Computed values

formula  symmetry  case  functional  remark  result  measured
Sc₆CuP₂  P6̄2m, no. 189  -  HSE06  -  transverse sound velocity v_t of the polycrystalline aggregate 3.781 km/s; Debye temperature (elastic) 465.7 K  -
MgZnSe2  R3m  -  PBEsol+U  -  lowest Γ-point phonon frequency excluding acoustic modes (imaginary reported as negative) 51.01 cm-1  -
In₂AlPSb₂  I4̄m2, no. 119  fixed In₂GaPSb₂ cell  PBEsol  doubtful: the gap is so narrow that the bands may be inverted  m_e* 0.03 mₑ  -
Au4Cu  I4/mmm  -  TM  -  E_f 0.0 eV atom⁻¹  -
Ga₃AlSb₄  Amm2, no. 38  ε = +2.4% along [001], all other strain components zero  PBEsol  without LO-TO splitting  highest Γ-point phonon frequency 310 cm-1  -
VZn₂  P6/mmm, no. 191  fixed VCu₂ cell  MS2  -  density of states within about 0.2 eV of the Fermi energy 0.696 states/eV per atom; average band velocity magnitude at E_F 3.723 10⁵ m/s; DOS spin polarization near E_F 34.85 %; maximum site-projected spin moment 1.275 μB  -
SnSiGe2  P3m1  -  GFN1-xTB (tight binding)  without LO-TO splitting  highest Γ-point phonon frequency 345 cm-1  -
PbCdSn₂Se₄  P2/m, no. 10  -0.8% isotropic strain within the (001) plane  PET-OMAD-S (machine-learned potential)  -  lowest Γ-point phonon frequency excluding acoustic modes (imaginary reported as negative) 33.11 cm-1  -
NiAgIn  Imma, no. 74  -  HISS  -  density of states within about 0.2 eV of the Fermi energy 0.310 states/eV per atom  -
TeO₂ (tellurium(IV) oxide)  Pmc2₁, no. 26  -  r2SCAN+rVV10  -  average volume per atom 15 Å3/atom  TeO2 (P41212): volume 14.66 Å³/atom (diffraction)
Al₃InGa₂As₂P₄  C2, no. 5  -  GFN1-xTB (tight binding)  -  longitudinal wave speed c_L in a polycrystal 5.381 km/s; transverse sound velocity v_t of the polycrystalline aggregate 2.836 km/s; Debye temperature (elastic) 334.5 K  -
monoclinic zirconium(IV) molybdate  C2/c, no. 15  ε_[100] = +2%, uniaxial  HISS  -  calculated VBM–CBM gap 5.0 eV  -
Cs2Na3LiAsP  Pm  -  HSE06  -  ρ 2.960 g/cm^3; mean nearest-neighbour distance 3.030 Å; unit cell dimension a 7.083 Å; length of lattice vector b 4.915 Å; c-axis lattice parameter 7.214 Å; lattice angle β of the conventional cell 90.65 degrees  -
K₄H₂ClBr  P2/m, no. 10  -  r2SCAN+D4  -  total (electronic + ionic) dielectric constant 6  -
Li₂InGaS₄  I4̄, no. 82  -  r2SCAN  -  lowest Γ-point phonon frequency excluding acoustic modes (imaginary reported as negative) 102.2 cm-1  -
Al₂B₃N₅  I4̄m2, no. 119  P = 2 GPa  r2SCAN  -  lowest Γ-point phonon frequency excluding acoustic modes (imaginary reported as negative) 223.2 cm-1; direction-averaged optical dielectric constant 4.501; isotropically averaged refractive index n(λ → ∞) 2.122; n_e − n_o -0.016  -
Pb₂MgSn₂S₅  R3̄m, no. 166  -  r2SCAN  without LO-TO splitting  highest Γ-point phonon frequency 279 cm-1  -
NaKHgTe  F4̄3m, no. 216  -  r2SCAN  -  E_f -0.8 eV atom⁻¹  -
1T-hafnium(IV) sulfide  -  shear strain of +1.5% between the [11̄00] and [112̄0] directions  rVV10  doubtful  lattice thermal conductivity in the c direction at 300 K 3.156 W/(m·K)  -
CsRbCaCl2Br2  I4mm  -  mBEEF  -  m_e* 0.45 mₑ  -
AgScGa  P6₃/mmc, no. 194  -  r2SCAN+D3(BJ)-ATM  -  E_f -0.4 eV atom⁻¹  -
TiIrRhCu  F4̄3m, no. 216  -  r2SCAN  -  density of states within about 0.2 eV of the Fermi energy 0.966 states/eV per atom; average band velocity magnitude at E_F 2.861 10⁵ m/s  -
MgZn₃S₂Te₂  C2, no. 5  ε = +1.6% along [100], all other strain components zero  HSE06  -  calculated VBM–CBM gap 2.6 eV  -
Ta₃Rh  Fm3̄m, no. 225  -  MACE-MPA-0 (machine-learned potential)  -  E_f -0.2 eV atom⁻¹  -